Simulation summary

* monoclinic Zn₄S₂SeTe [Pm, No. 6], Al substituting for Zn (next to 3 S and 1 Se), -2.4% biaxial strain in the (001) plane ({10-10} of the parent hexagonal lattice), 6.25% Al doping: DFT-PBEsol lattice constant a 6.349 Å, lattice constant b 3.866 Å, lattice constant c 7.094 Å, mean distance from the doped site to its 4 nearest neighbours 2.353 Å, change in volume per atom 1.462 %
* tetragonal lithium chloride [P4₂/mnm, No. 136]: SCAN+rVV10 (remark: doubtful: it includes the strain energy of another functional's geometry) formation energy -2.1 eV/atom [measured: LiCl (Fm-3m): formation enthalpy = -408 kJ/mol (298 K)]
* rhombohedral AlTi₂N [R3m, No. 160], neutral Al interstitial, simulation box of 28 atoms: MS-B86bl (remark: doubtful: the cell, or its vacuum, may be too small for this result) density of states within about 0.4 eV of the Fermi level 0.366 states/eV per atom
* Ag2CuAsO4 [P1], Au substituting for Ag (8-fold site), 1 in 10: MACE-MPA-0 (machine-learned potential) substitution energy 0.9 eV
* Mg4La2PtCu [Amm2], Co substituting for Cu, 1 in 4: DFT (r2SCAN) substitution energy 0.5 eV
* L-Mg₂NF, (0 0 1) face, film 5.0 angstroms in thickness: DFT (r2SCAN) ionization potential 4.0 eV
* Cu2SnS3 [Fdd2], (010) surface, 5.7 Å film: DFT-PBEsol ionization potential 4.9 eV [measured: Cu2SnS3 (Cc): ionisation energy = 5.18 eV (powder, photoemission yield spectroscopy)]
* monoclinic Al₂Ga₄AsSb₅ [C2, No. 5]: DFT (r2SCAN) (remark: doubtful) electron effective mass 0.06 m_e
* orthorhombic Ru₂WNbTa₂ [Cmmm, No. 65], (1 0 0) face, film 4.4 angstroms in thickness: hybrid DFT (HSE06) calculated band gap 0.0 eV
* W2Mo2STe7 [P3m1], neutral Te vacancy (site 6 of 7), 36-atom cell: TPSSh calculated widest gap near the Fermi level 0.512 eV, calculated gap between filled and empty levels 0.512 eV, net spin moment of the cell 2 μB, largest spin moment on one atom 0.668 μB
* tetragonal Sn₃AlCa₄ [I4/mcm, No. 140]: DFT-PBEsol bulk modulus 43 GPa
* ilmenite magnesium metatitanate, Lu substituting for Mg, 1 out of 8: DFT (r2SCAN) lattice constant a 5.093 Å, lattice constant c 13.98 Å, mean distance from the doped site to its 6 nearest neighbours 2.195 Å, change in volume per atom 2.304 %
* SnGe2Si3N8 [R-3m], As substituting for N (next to 1 Ge and 3 Si), 1 in 16: DFT (r2SCAN) substitution energy 4.4 eV
* FeCo10Ni [Pmm2]: BEEF-vdW magnetic moment 1.6 μB/atom
* tetragonal Ni₁₂VSb₃ [P4/mmm, No. 123], Al substituting for Ni (site 5 of 5), 4.17% Al doping: DFT (LDA) density of states within about 0.4 eV of the Fermi level 0.861 states/eV per atom
* cubic Co₆Hf₂B [Fm3̄m, No. 225], (1 1 1) face, film 12.9 angstroms in thickness: DFT (r2SCAN) magnetic moment 0.5 μB/atom
* orthorhombic Ga₂Pd₂GdSi [Cmmm, No. 65]: hybrid DFT (HSE06) volume 17 Å³/atom
* rhombohedral Ga₂Rh₃S₂ [R3̄m, No. 166]: PET-OMat-S (machine-learned potential) bulk modulus 118 GPa
* trigonal ZnHg₂MgS₄ [P3m1, No. 156], Cd substituting for Hg (site 2 of 2), 25% Cd doping: hybrid DFT (HSE06) calculated widest gap near the Fermi level 1.489 eV, calculated gap between filled and empty levels 1.489 eV
* tetragonal IrMnCaGe₂ [I4̄m2, No. 119], (1 0 0) face, film 8.0 angstroms in thickness: hybrid DFT (HSE06) density of states within about 0.2 eV of the Fermi level 0.346 states/eV per atom, spin polarisation near the Fermi level 23.90 %, largest spin moment on one atom 4.031 μB
* hexagonal Sn₂GaLa₆ [P6̄2m, No. 189], (101̄0) face, film 21.2 angstroms in thickness: HSEsol density of states within about 0.2 eV of the Fermi level 1.006 states/eV per atom
* rhombohedral magnesium diiodide [R3̄m, No. 166]: HISS calculated smallest direct gap 5.341 eV
* trigonal AlGeO₃ [P3̄1m, No. 162]: mTASK calculated smallest direct gap 5.088 eV
* cubic AlCuRu [F4̄3m, No. 216], Mo substituting for Ru, 25% Mo doping: TM (remark: doubtful: the moment doesn't fit the electron count, so bands are partly filled on this k-mesh) calculated gap between filled and empty levels 0.000 eV
* trigonal Au₆GeBi₂ [P3̄m1, No. 164], (0001) face, film 17.4 angstroms in thickness: hybrid DFT (HSE06) (remark: doubtful: it includes the strain energy of another functional's geometry) surface energy 0.6 J/m2
* Co2GaAl [Fm-3m], (110) surface, 6.0 Å film: hybrid DFT (HSE06) calculated band gap 0.0 eV
* MgCdZn2O4 [R3m], Bi substituting for Cd, 1 in 4: DFT-PBEsol calculated widest gap near the Fermi level 1.284 eV, calculated gap between filled and empty levels 0.000 eV
* orthorhombic Zn₃Ni₂CoIr₃Y₆ [Imm2, No. 44]: PET-OMat-S (machine-learned potential) bulk modulus 100 GPa
* trigonal Mo₂Ta [P3̄m1, No. 164], neutral B interstitial defect, 36-atom supercell, Mo-rich conditions: DFT (r2SCAN) formation energy 1.3 eV
* CaPt2AuO6 [C2/m], F substituting for O (3-fold site), 1 in 18: SevenNet-0 (machine-learned potential) substitution energy -0.6 eV
* TiW2NbO8 [Cmmm], (010) surface, 10.3 Å film: hybrid DFT (HSE06) density of states within about 0.2 eV of the Fermi level 0.311 states/eV per atom
* ScRuCoP2 [I-4m2], (100) surface, 3.8 Å film: DFT-PBEsol surface energy 2.0 J/m2